rVV10 gives GeSc2Se2Te2 in R3m a formation energy from the elements of -1.06 eV atom⁻¹.
DFT (LDA) gives B2NP in P3m1 (remark: doubtful: it includes the strain energy of another functional's geometry) a formation energy from the elements of -0.11 eV atom⁻¹.
SevenNet-0 (machine-learned potential) predicts that antiperovskite Ni3CdN has a formation energy from the elements of -0.07 eV atom⁻¹.
In experiments on LiTaO3 (rhombohedral, R3c), the formation enthalpy is -1416 kJ/mol (powder, 298 K, oxide melt solution calorimetry with thermochemical cycle). DFT-PBEsol predicts that LiTaO3 in Cmcm has a formation energy from the elements of -2.60 eV atom⁻¹.
revPBE gives PbCd5Se6 in P3m1 (remark: doubtful: it includes the strain energy of another functional's geometry) a formation energy from the elements of -0.59 eV atom⁻¹.
DFT (LDA) predicts that In2Ga2N3As in P3m1 (remark: doubtful: it includes the strain energy of another functional's geometry) has a formation energy from the elements of -0.22 eV atom⁻¹.
MACE-MPA-0 (machine-learned potential) gives BaTaNb2O6 in Amm2 a formation energy from the elements of -2.34 eV atom⁻¹.
DFT-PBE predicts that CsKSnN2 in P-4m2 (remark: doubtful: it includes the strain energy of another functional's geometry) has a formation energy from the elements of 0.81 eV atom⁻¹.
SevenNet-0 (machine-learned potential) predicts that Fe2Co2Ni in R3m has a formation energy from the elements of 0.07 eV atom⁻¹.
DFT-PBEsol gives Nb3Ge in Pm-3m a formation energy from the elements of -0.24 eV atom⁻¹.
DFT-PBE predicts that Sr3HfTi2O9 in P4/mmm has a formation energy from the elements of -3.17 eV atom⁻¹.
MS2 predicts that Na4SbTaAs4 in I222 (remark: doubtful: it includes the strain energy of another functional's geometry) has a formation energy from the elements of -0.32 eV atom⁻¹.